Q: What does DFT-r2SCAN give for LiNi2Si2 in P4/nmm?
A: The E_form is -0.37 eV atom⁻¹.

Task: estimate the DFT-PBE result for LiBaP in P-6m2, no. 187.
Answer: total magnetic moment per atom 0.00 μB per atom

Q: What does HSE06+D3 give for SrGeOTeSe in P212121, no. 19?
A: The total magnetic moment per atom is 0.00 μB per atom.

Q: What does DFT-PBE give for VMnFe4Si2 in I41/amd?
A: The total magnetic moment per atom is 0.49 μB per atom.

Q: What does r2SCAN+U+rVV10 give for MnI2 in P42/nmc, no. 137?
A: The total magnetic moment per atom is 0.00 μB per atom.

Task: estimate the DFT-r2SCAN result for K2LiBO3 in C2, no. 5.
Answer: E_form -2.23 eV atom⁻¹

Q: What does DFT-r2SCAN give for scheelite-type AgTcO4 in I41/a?
A: The ρ is 5.52 g cm⁻³, the E_hull (compound itself excluded from the hull) is -154 meV atom⁻¹ and the cohesive energy is 4.64 eV atom⁻¹.

Q: What does DFT-HSE06 give for LiBaTaO4 in I-4, no. 82?
A: The total magnetic moment per atom is 0.00 μB per atom.

Task: estimate the HSEsol result for CsAgCl3 in I4/mmm, no. 139.
Answer: computed band gap 0.23 eV

Task: estimate the r2SCAN+U result for CoS2O6 in R-3, no. 148.
Answer: ρ 3.15 g cm⁻³

Task: estimate the r2SCAN+U result for Li2CoBr4 in Cmmm, no. 65.
Answer: maximum on-site magnetic moment 2.68 Bohr magnetons, saturation magnetic polarisation J_s 0.00 T and FM stabilisation energy against the most favourable competing order -2 meV per magnetic atom

Q: What does DFT-r2SCAN give for BaTaS3 in P63/mmc, no. 194?
A: The volume is 23.7 Å3/atom.
Experiment gives BaTaS3 (P63/mmc) a volume of 23.31 Å³/atom (diffraction).

Task: estimate the DFT-r2SCAN result for LiMn2GaN in P4/mmm, no. 123.
Answer: ρ 5.56 g cm⁻³, E_hull (compound itself excluded from the hull) -26 meV atom⁻¹, cohesive energy 3.62 eV atom⁻¹ and electronic density of states at the Fermi level N(E_F) 0.34 per eV per atom

Task: estimate the DFT-PBE result for RbBaUTe3 in C2/m, no. 12.
Answer: volume 41.1 Å3/atom

Q: What does r2SCAN+rVV10 give for NaVO2 in R-3m?
A: The volume is 10.2 Å3/atom.

Task: estimate the DFT-r2SCAN result for Ti2Rh4AlGe in P4/nmm, no. 129.
Answer: volume 14.1 Å3/atom

Q: What does r2SCAN+U give for RbLi2FeF6 in R-3, no. 148 (remark: the magnetic order is undecided)?
A: The maximum on-site magnetic moment is 4.09 Bohr magnetons, the saturation magnetic polarisation J_s is 0.39 T and the FM stabilisation energy against the most favourable competing order is 0.0 meV per magnetic atom.

Task: estimate the r2SCAN+U result for Li5Ni2Fe2O10 in C2, no. 5.
Answer: E_form -1.59 eV atom⁻¹

Q: What does DFT-HSE06 give for rock-salt KF?
A: The computed band gap is 8.39 eV.
In the lab, KF (Fm-3m) shows a band gap of 10.8 eV.

Q: What does DFT-r2SCAN give for FeNb3Se6 in P6322, no. 182?
A: The computed band gap is 0.00 eV.

Q: What does HSEsol give for AcCuMgS3 in P21/m, no. 11?
A: The total magnetic moment per atom is 0.00 μB per atom.

Task: estimate the r2SCAN+rVV10 result for Ba2AgO2Cl in P-6m2, no. 187.
Answer: volume 25.6 Å3/atom

Q: What does r2SCAN+U give for Hg2Be2V2F13 in P-1 (remark: the magnetic order is undecided)?
A: The total magnetic moment per atom is 0.16 μB per atom.

Task: estimate the DFT-r2SCAN result for TaRu2 in Immm, no. 71.
Answer: computed band gap 0.00 eV